With PET-OMAD-S (machine-learned potential), we obtain for ScWN3 (space group P21/m) a heat of formation of -1.05 eV atom⁻¹.
With LDA, we obtain for Ga5InSb6 (space group R3, rhombohedral) (+2% biaxial strain in the (0001) plane) a strain energy per atom of 8.470 meV per atom and an average in-plane normal stress (+ tensile, − compressive) of 2.263 GPa.
Calculations on MgCdSn2P2As2 (space group P1) with mBJ yield an electron effective mass of 0.12 m₀.
With r2SCAN, we obtain for InGa3BBi5 (space group R3m) (on the lattice of InGa3BSb5) a nearest-neighbor distance averaged over all atoms of 2.576 angstrom and a mean radius of the first coordination shell around the bismuth site of 2.632 angstrom.
With PBEsol, we obtain for AuCaSb (space group P6_3mc, hexagonal) a volume per atom of 23.7 Å3/atom. Experimentally, AuCaSb (P63/mmc) has a volume of 23.85 Å³/atom (diffraction).
Calculations on P (space group Amm2, orthorhombic) (+2% biaxial strain in the (001) plane) with r2SCAN+D4 yield a strain energy per atom of 6.063 meV per atom and an average in-plane normal stress (+ tensile, − compressive) of 2.229 GPa.
Calculations on AgCNS (space group R3m, rhombohedral) (+1.5% uniaxial strain along [1-100]) with LDA yield a calculated minimum direct energy gap of 2.407 eV.
Calculations on MgLaY (space group Cmcm) with HSE03+SOC yield an electronic density of states near the Fermi level (within about 0.2 eV) of 0.930 states/eV per atom.
Calculations on AlLiS2 (space group P-4m2, tetragonal) with LDA yield a lowest zone-center optical phonon frequency (negative if imaginary) of 132.3 cm^-1.
Calculations on Zn2SiO4 (space group I-42d, tetragonal) with MACE-MPA-0 (machine-learned potential) yield a lowest zone-center optical phonon frequency (negative if imaginary) of 101.7 cm^-1.
With r2SCAN, we obtain for ZrSSe (space group Pnma) a unit-cell parameter a of 9.831 angstrom, a lattice constant b of 3.934 angstrom, a cell length c of 6.799 angstrom, a ρ_calc of 5.109 g/cm3 and a nearest-neighbor distance averaged over all atoms of 2.646 angstrom.
Calculations on ordered AlSCl0.5Br0.5 (space group Cm, monoclinic) with rVV10 (remark: doubtful) yield an electron effective mass of 0.51 m₀.
Calculations on MnO (space group Cmc21) with HSE06 yield a calculated energy gap of 2.01 eV. As measured, MnO (Fm-3m) has a band gap of 3.7 eV.
Calculations on BeK2GeTe4 (space group I-4, tetragonal) (+2% biaxial strain in the (001) plane) with DD-r2SCANH yield a calculated minimum direct energy gap of 2.337 eV.
Calculations on ordered ZnS0.5Se0.25Te0.25 (space group R3m, rhombohedral) with PBEsol (remark: without LO-TO splitting) yield an ω_max(Γ) of 328 cm^-1.
Calculations on Lu4Ca3O9 (space group R32, rhombohedral) with MS0 yield a calculated energy gap of 3.88 eV.
With QSGW, we obtain for ZnPbF6 (space group R-3) a calculated energy gap of 7.70 eV.
Calculations on ordered Cs0.5Rb0.5VN2 (space group F-43m, cubic) with PBEsol+SOC yield a K0 of 112 GPa.
Calculations on 1T-HfS2 (space group P-3m1, trigonal) with PET-OMAD-S+D3(BJ) (machine-learned potential) yield a volume per atom of 20.3 Å3/atom.
Calculations on NbCsNa2O4 (space group I-42m, tetragonal) (-1% biaxial strain in the (001) plane) with vdW-DF3-opt2 yield a lowest zone-center optical phonon frequency (negative if imaginary) of 92.23 cm^-1.
With r2SCAN, we obtain for Pd (space group Fm-3m, cubic) a volume per atom of 15.0 Å3/atom. Experimentally, Pd (Fm-3m) has a volume of 14.71 Å³/atom (diffraction).
Calculations on CdBaO2 (space group Pnma, orthorhombic) with r2SCAN+D4 (remark: without LO-TO splitting) yield an ω_max(Γ) of 490 cm^-1.
Calculations on PbGe2 (space group I4_1/amd, tetragonal) with optPBE-vdW yield a heat of formation of 0.21 eV atom⁻¹.
Calculations on PtCd2O4 (space group Pbam, orthorhombic) with HSE06 yield a volume per atom of 12.2 Å3/atom.
With LDA, we obtain for TiSi3C4 (space group R3m) a calculated minimum direct energy gap of 1.489 eV.
Calculations on ordered NaAgBr1.5I0.5 (space group C2, monoclinic) with LDA (remark: doubtful: it includes the strain energy of another functional's geometry) yield a heat of formation of -1.00 eV atom⁻¹.
With SCAN, we obtain for RuTiCN (space group I-4m2, tetragonal) a heat of formation of -0.37 eV atom⁻¹.
With PBEsol, we obtain for M'-TaLuO4 (space group P2/c, monoclinic) a VRH shear modulus G of 70.92 GPa, a Hill-averaged Young's modulus of 183.4 GPa, a maximum phonon frequency at Γ (simulation cell) of 806.8 cm^-1, a Poisson's ratio from the Hill-averaged bulk and shear moduli of 0.293, an aggregate compressional wave velocity VP of 4.961 km/s and a polycrystalline transverse sound velocity of 2.683 km/s.
Calculations on AlTi3Co4 (space group Im-3m, cubic) (on the lattice of Co4Ti3Fe) with PBEsol+DMFT yield a maximum PM-phase persistent d-shell moment of 0.391 μ_B, a largest unscreened (instantaneous) d-shell local moment of 1.608 μ_B and a quasiparticle mass enhancement of 1.612.
Calculations on ZnNiPtSc (space group F222, orthorhombic) with HISS yield a volume per atom of 14.6 Å3/atom.
With PBEsol, we obtain for Mn3Ti2Y (space group P4/mmm, tetragonal) (remark: without LO-TO splitting) an ω_max(Γ) of 248 cm^-1.
With WC, we obtain for CuS (space group F-43m) a heat of formation of -0.23 eV atom⁻¹. In experiments on CuS (hexagonal, P63/mmc), the formation enthalpy is -53 kJ/mol.